DFT results

According to DFT (PBE), TaTiSi₂ [Cmmm, No. 65] (biaxial ε_∥ = +1.6%, (010) plane) has a lowest optical phonon frequency at Γ (imaginary shown as negative) of 43.13 cm^-1.
At the DFT (PBE) level, L12 TaIr₃ [Pm3̄m, No. 221] shows a lowest optical phonon frequency at Γ (imaginary shown as negative) of 122.2 cm^-1.
At the DFT (PBEsol) level, WC-type VN [P-6m2] shows a lowest optical phonon frequency at Γ (imaginary shown as negative) of 574.6 cm^-1.
According to PET-OMAD-S+D3(BJ) (machine-learned potential), Ga₂AlB₃N₆ [P6̄, No. 174] has a lowest optical phonon frequency at Γ (imaginary shown as negative) of -194.9 cm^-1.
According to DFT (PBEsol), β-Si₃N₄ (biaxial ε_∥ = -2.4%, (0001) plane) has a lowest optical phonon frequency at Γ (imaginary shown as negative) of 154.2 cm^-1 and an orientationally averaged electronic relative permittivity ε_r,∞ of 4.289. Experimentally, unstrained Si3N4 (P63/m) has an electronic permittivity of 4.
According to DFT (PBE), Mg₃ZnS₄ [Pm3̄m, No. 221] (biaxial ε_∥ = -2.25%, (001) plane) (remark: doubtful) has a lowest optical phonon frequency at Γ (imaginary shown as negative) of -54.66 cm^-1.
At the DFT (PBE) level, BaSrF₄ [P4/mmm, No. 123] (biaxial ε_∥ = +2%, (100) plane) shows a lowest optical phonon frequency at Γ (imaginary shown as negative) of 92.60 cm^-1, an orientationally averaged electronic relative permittivity ε_r,∞ of 2.264 and a directionally averaged long-wavelength refractive index of 1.505.
According to PET-OMat-S (machine-learned potential), Li₂CdGe [Fm3̄m, No. 225] has a lowest optical phonon frequency at Γ (imaginary shown as negative) of 84.85 cm^-1.
According to r²SCAN+D3(BJ)-ATM, 2H-SnS₂ [P3̄m1, No. 164] has a lowest optical phonon frequency at Γ (imaginary shown as negative) of 208.6 cm^-1.
According to PET-MAD-S 1.6 (machine-learned potential), Ca3ZnF8 [Cmmm] has a lowest optical phonon frequency at Γ (imaginary shown as negative) of -72.12 cm^-1.
At the MACE-MPA-0 (machine-learned potential) level, Ni₃Cu₃Sn₂ [R3̄m, No. 166] shows a lowest optical phonon frequency at Γ (imaginary shown as negative) of 57.23 cm^-1.
At the EAM (force field) level, Fe₂PdPt₃Ni₂ [Pmmm, No. 47] shows a lowest optical phonon frequency at Γ (imaginary shown as negative) of 81.95 cm^-1.
At the DFT-LDA level, Cs₂ClBr [P4/mmm, No. 123] ((001)-plane biaxial strain: +3.6%, cell clamped out of plane) shows a lowest optical phonon frequency at Γ (imaginary shown as negative) of 32.42 cm^-1.
At the r²SCAN+rVV10 level, NaAgSe [P4/nmm, No. 129] shows a lowest optical phonon frequency at Γ (imaginary shown as negative) of 52.70 cm^-1.
At the DFT (PBEsol) level, Pt₂CuAl [P4/mmm, No. 123] shows a lowest optical phonon frequency at Γ (imaginary shown as negative) of 98.81 cm^-1.
According to PET-OMat-S (machine-learned potential), Y₂InN₃ [P3̄m1, No. 164] has a lowest optical phonon frequency at Γ (imaginary shown as negative) of 62.25 cm^-1.
At the MACE-MPA-0 (machine-learned potential) level, Ta₃IrSi₄ [Pm, No. 6] (remark: doubtful: it relaxed to a cell whose proportions differ from the given one's by over 8%) shows a lowest optical phonon frequency at Γ (imaginary shown as negative) of 42.21 cm^-1.
According to DFT (PBE), brookite TiO₂ ((100)-plane biaxial strain: +3%, cell clamped out of plane) has a lowest optical phonon frequency at Γ (imaginary shown as negative) of 35.76 cm^-1.
According to GFN1-xTB (tight binding), In₄GaScN₆ [Cm, No. 8] has a lowest optical phonon frequency at Γ (imaginary shown as negative) of 63.88 cm^-1.
At the DFT (PBEsol) level, KAgBr₂ [P3̄m1, No. 164] ((0001)-plane biaxial strain: +1.5%, cell clamped out of plane) shows a lowest optical phonon frequency at Γ (imaginary shown as negative) of 56.67 cm^-1, an orientationally averaged electronic relative permittivity ε_r,∞ of 3.799, a directionally averaged long-wavelength refractive index of 1.949 and a birefringence Δn (n_e − n_o) of -0.108.
At the PET-OMAD-S (machine-learned potential) level, La₂PtAlGe₂ [Imm2, No. 44] shows a lowest optical phonon frequency at Γ (imaginary shown as negative) of 33.19 cm^-1.
According to DFT (PBE), CaF₂ [Fm3̄m, No. 225] has a lowest optical phonon frequency at Γ (imaginary shown as negative) of 233.3 cm^-1, an orientationally averaged electronic relative permittivity ε_r,∞ of 2.267, a directionally averaged long-wavelength refractive index of 1.506 and a birefringence Δn (n_e − n_o) of 0.000. Measurements on it find an electronic permittivity of 2.05 (fluorite, 300 K, FT-IR reflectivity and transmittance with Lorentz fit) and a refractive index of 1.434 (fluorspar, at 589 nm). Measurements on CaF2 (Fm-3m) find a size of the birefringence of 0.0025 (evaporated film, from columnar microstructure, optic axis normal to film).
According to PET-OMat-S (machine-learned potential), Li₂TlIn [F4̄3m, No. 216] has a lowest optical phonon frequency at Γ (imaginary shown as negative) of 84.17 cm^-1.
According to DFT (r2SCAN), Si₂GeN₄ [P1, No. 1] (uniaxially strained by -0.5% along [010]) has a lowest optical phonon frequency at Γ (imaginary shown as negative) of 152.4 cm^-1, an orientationally averaged electronic relative permittivity ε_r,∞ of 4.256 and a directionally averaged long-wavelength refractive index of 2.063.